Computed values

Al5 Re3 (Cmmm), at the lattice parameters of Mn3Al5 | PBEsol | DOS within ~0.4 eV of EF 0.722 states/eV per atom
permingeatite (Cu3SbSe4), uniaxial [001] strain of +2%, laterally clamped | OFR2 | calculated E_gap 0.00 eV [expt.: unstrained Cu3SbSe4 (I-42m): band gap = 0.32 eV]
Nb3Au2 (I4/mmm), +0.5% biaxial strain in the (001) plane | TM | calculated E_gap 0.00 eV
Cr1 Cu2 Ga1 O4 (P-3m1), spin spiral with a rotation angle of 120° | HSE06 | net spin moment 0.00 μB per atom
Hf4AuGeC2 (P-6m2) | LDA | DOS within ~0.2 eV of EF 0.444 states/eV per atom
C4H12AuN2O6 (C2/c) | HSE06+D3(BJ) | calculated E_gap 0.00 eV
As1 Li1 O2 (P4/nmm) | r²SCAN+D3(BJ) | median ħω of optical transitions 3.967 eV
Ag4 O8 Si1 Sn1 Zn2 (P1), biaxially strained by -1.6% in the (100) plane | HSE06 | calculated E_gap 1.68 eV
Cr2 Ge2 Y1 (I4/mmm) | r2SCAN | mean atomic volume 18.1 Å^3/atom
Al1 Li1 Se2 (I-42d), uniaxially strained by -0.8% along [100] | SCAN | hole effective mass mh* harmonically averaged over directions 0.602 m_e
O (P42/mnm), at 4 GPa | rev-vdW-DF2 | largest atomic spin magnetic moment 0.810 μ_B
Fe1 Pt4 Zn3 (I4/mmm) | SevenNet-l3i5 (machine-learned potential) (remark: without LO-TO splitting) | maximum zone-center phonon frequency (no LO-TO splitting) 234 cm⁻¹
gamma-MnS | PBEsol (remark: not the ground state) | orbital contribution to the magnetic moment of the most magnetic element 0.004 μ_B
Fe1 Pb1 Si1 (Ima2) | r2SCAN (remark: not the ground state; doubtful: it includes the strain energy of another functional's geometry) | formation enthalpy 0.44 eV per atom
B2 Br5 Cl1 (Pm), 1 GPa | MGGAC | calculated E_gap 4.64 eV
As3 Ga2 P1 Sb2 (F-43m) | LDA | DOS within ~0.4 eV of EF 0.523 states/eV per atom
O1 Sn1 (Pmn2_1), strained +3.6% in shear between [001] and [010] | HSEsol | calculated smallest direct gap 2.692 eV [expt.: unstrained O1 Sn1 (P4/nmm): smallest direct gap = 2.27 eV]
Ba1 O3 Sb1 (C2/m), uniaxially strained by +0.75% along [001] | HSE06 (remark: doubtful: the k-points may have missed a band edge, or a crossing of bands) | calculated E_gap 1.57 eV [expt.: unstrained Ba1 O3 Sb1 (breathing-distorted cubic perovskite, Fm-3m): smallest direct gap = 2.54 eV (powder, 300 K, diffuse reflectance spectroscopy)]
Ba2GaO3Br (P4/nmm), at 6 GPa | HSE06 | cell length a 3.968 Å | cell parameter along the c axis 15.31 Å | mass density 6.509 g/cm³ | mean nearest-neighbor separation 2.306 Å | minimum first-shell coordination distance d_min of Ba 2.607 Å | longest Ba–X distance (X = first-shell neighbor) 2.820 Å
1T-PtS2, strained +4.5% in shear between [11-20] and [0001] | r²SCAN+D3(BJ) (remark: doubtful) | hole effective mass mh* harmonically averaged over directions 0.479 m_e
Cu4Ni2SiGeO10 (Cm) | PBEsol (remark: doubtful: two programs disagree under PBEsol) | net spin moment 0.23 μB per atom
Ca2 Cd1 O3 (Immm) | r²SCAN+D3(BJ) | formation enthalpy -2.64 eV per atom
tetragonal scheelite BiVO4, biaxially strained by +0.8% in the (001) plane | SevenNet-l3i5 (machine-learned potential) | strain-induced change in total energy 0.973 meV per atom | average of the two in-plane principal stresses (tension taken as positive) 1.467 GPa
Ti2Zn3Al3 (Pmmm) | MACE-MPA-0 (machine-learned potential) | lowest zone-center optical phonon frequency (negative if imaginary) 128.0 cm⁻¹